Calculated properties

In experiments on bulk Cu (Fm-3m), the band gap is 0 eV (a metal, no gap). Calculations on the (111) surface of Cu (Fm-3m) (12.6 Å film) with r2SCAN yield a calculated band gap E$_{g}$ of 0.00 eV.